First-principles data

Compound; Symmetry; Case; measured; Functional; Result
NbNO; I41md; (110) surface, 5.6 Å film; NbNO (P21/c): optical gap 2.1 eV (at an unstated temperature, on a film); LAK; calculated smallest direct gap 2.289 eV
CdZnSb3I; Cc; -; -; LDA; "modulus of rigidity (Hill average) 18.05 GPa; VRH Young's modulus 45.94 GPa; isotropic Poisson ratio (VRH) 0.273; aggregate compressional wave velocity VP 3.032 km/s; speed of sound (shear waves, polycrystal) 1.695 km/s"
MgHgZn2S4; P3m1, no. 156; As_S defect (next to 3 Hg and 1 Zn), 1-in-16 replacement; -; PBE; "a 3.975 angstrom; cell parameter along the c axis 13.23 angstrom; avg. dopant–NN distance (4 neighbors) 2.529 angstrom; lattice volume change on a per-atom basis 0.551 %"
Ag2AlGaAs2I2(100) surface; C2, no. 5; thickness t = 9.2 Å; -; HSE06@PBE; calculated band-gap energy 1.2 eV
In4Se3S; P3m1, no. 156; neutral V_Se defect (site 1 of 3), 32-atom cell, μi = μi(pure element); -; PBE+D3(BJ); energy of formation 2.2 eV
WMo2S3Se3; Cm, no. 8; two-dimensional structure, 1 ML; -; r2SCAN+D3(BJ); "nearest-neighbor distance averaged over all atoms 2.439 angstrom; geometric thickness (center to center of the outermost atoms) 3.402 angstrom; a 3.240 angstrom; cell parameter along the b axis 16.80 angstrom"
Mg2Hg; Pnma; (100) surface, 9.2 Å film; -; PBEsol; DOS near EF (about ±0.2 eV) 0.354 states/eV per atom
B-type Sc2O3(100) surface; C2/m, no. 12; thickness t = 17.2 Å; -; PBE; electron affinity (EA) 2.3 eV